DFT results

Q: What does PET-OMat-S (machine-learned potential) give for rhombohedral Sn3Si4Ge7 [No. 160] (R3m-ordered, unlike-pair fraction 29%)?
A: The E_f is 0.09 eV/atom.

Task: estimate the HSE06+D3(BJ) result for SbAsTe3 [C2/m].
Answer: E_f -0.04 eV/atom

Task: estimate the PBEsol result for Ga7As3Bi4 [R3m].
Answer: E_f -0.04 eV/atom

Task: estimate the MACE-MPA-0 (machine-learned potential) result for CaLa2Ni4Ga2 [C2/m].
Answer: E_f -0.47 eV/atom

Q: What does LDA give for rhombohedral Al7P2AsSb4 [No. 160] (remark: doubtful: it includes the strain energy of another functional's geometry)?
A: The E_f is -0.26 eV/atom.

Q: What does r²SCAN give for In8PAs4Sb3 [R3m]?
A: The E_f is -0.30 eV/atom.

Task: estimate the r²SCAN result for YLuCr2O8 [I-4m2] (spins ferromagnetic).
Answer: E_f -2.79 eV/atom

Task: estimate the PET-OMAD-S (machine-learned potential) result for Sc5In2N7 [C2/m] (C2/m order with 48% unlike pairs).
Answer: E_f -1.42 eV/atom

Task: estimate the r²SCAN result for trigonal Ti6Pb2O [No. 164] (remark: doubtful: it includes the strain energy of another functional's geometry).
Answer: E_f -0.77 eV/atom

Task: estimate the r²SCAN result for CeCo2Ga2 [I4/mmm] (remark: doubtful).
Answer: E_f -0.31 eV/atom

Q: What does r2SCAN+SOC give for cubic Y4Ir7Pb6 [No. 229]?
A: The E_f is -0.41 eV/atom.

Task: estimate the PBEsol result for LaRuRhPt3 [Imma].
Answer: E_f -0.48 eV/atom

Task: estimate the r2SCAN+rVV10 result for TiCo2Ge [P42/mmc] (remark: doubtful: it includes the strain energy of another functional's geometry).
Answer: E_f -0.32 eV/atom
In the lab, TiCo2Ge (Fm-3m) shows a formation enthalpy of -237 kJ/mol, or -0.615 eV per atom (give or take 0.039, at 298 K, by direct synthesis calorimetry).

Task: estimate the HSE06 result for Na5AuCl4 [C2/m].
Answer: E_f -1.53 eV/atom

Task: estimate the r²SCAN result for monoclinic indium arsenate [No. 14].
Answer: E_f -1.54 eV/atom
Measurements on InAsO4 (phase not stated) find a formation enthalpy of -233.8 kcal/mol (298 K).

Q: What does r²SCAN give for Ag2B2S2TeSe [C2]?
A: The E_f is -0.17 eV/atom.